First-principles data

tantalum(II) oxide (P4/nmm)
functional: HSE06
volume: 11.4 Å³/atom
experimental value: TaO (Fm-3m): volume = 10.50 Å³/atom (diffraction)